DFT results

Compound  Space group  Case  Functional  Remark  Average volume per atom [Å³/atom]  experiment
W2CoAl5  #123  +1% uniaxial strain along [100]  EAM (force field)  -  16.1  -
Na5AgF6  #10  +1.6% uniaxial strain along [100]  GGA-PBE  -  13.6  -
Cs2PbSnBr6  #123  -  CHGNet 0.3.0 (machine-learned potential)  -  42.7  -
Cu3Se2  #35  -  vdW-DF-C09  -  17.4  Cu3Se2 (P-421m): volume 17.54 Å³/atom (diffraction)
Li2Cr6AgO12  P-3  -  PBE+U  -  10.1  -
Ni4SiGe3  #6  -0.8% biaxial strain in the (100) plane  LDA  -  12.4  -
goethite (HFeO2)  #62  -0.75% biaxial strain in the (001) plane  GGA-PBE  not the ground state  8.6  unstrained HFeO2 (Pnma): volume 8.55 Å³/atom (298 K, diffraction)
ReMoS4  R3m  -  PBE+D3(BJ)  -  17.1  -
Ga6O  #166  -  r²SCAN  -  20.5  -
Sr2NbTiO6  #123  -0.5% biaxial strain in the (001) plane  GGA-PBEsol  -  12.3  -
hafnium(IV) nitride  #220  -  GGA-PBE  -  15.4  -
AgY2Ge2  #127  -  PET-OMat-S (machine-learned potential)  -  21.9  -
YPb3  #221  -  r²SCAN+SOC  -  28.7  volume 27.89 Å³/atom (diffraction)
rock-salt tin telluride  -  -  LDA  -  30.5  volume 31.45 Å³/atom (diffraction)
TaMo3S5Se3  #6  +1.5% uniaxial strain along [001]  optB88-vdW  -  20.3  -
Ga4Al2N5Sb  P3m1  -  SevenNet-0 (machine-learned potential)  -  13.8  -
Mg3ZnO4  Pmm2  +0.75% biaxial strain in the (010) plane  GGA-PBEsol  -  11.2  -
anatase-type ZrO2  I41/amd  -2% biaxial strain in the (110) plane  rigid-ion Morse (force field)  -  14.0  unstrained ZrO2 (P21/c): volume 11.70 Å³/atom (diffraction)
Y2PtZn  #123  +1% biaxial strain in the (001) plane  GGA-PBEsol  -  21.4  -
Hf3Co2Si3  #63  -  SevenNet-0 (machine-learned potential)  -  15.2  -
V2AlC MAX phase  P63/mmc  -  GGA-PBEsol  -  11.7  -
GeSi4C5  #8  -  PET-OMat-S (machine-learned potential)  -  10.8  -
yttrium orthoaluminate  #167  -  PET-OMat-S (machine-learned potential)  -  10.4  YAlO3 (P63/mmc): volume 12.34 Å³/atom (diffraction)
HgZn3S4  #156  -1.5% biaxial strain in the (0001) plane  Stillinger-Weber (force field)  -  20.8  -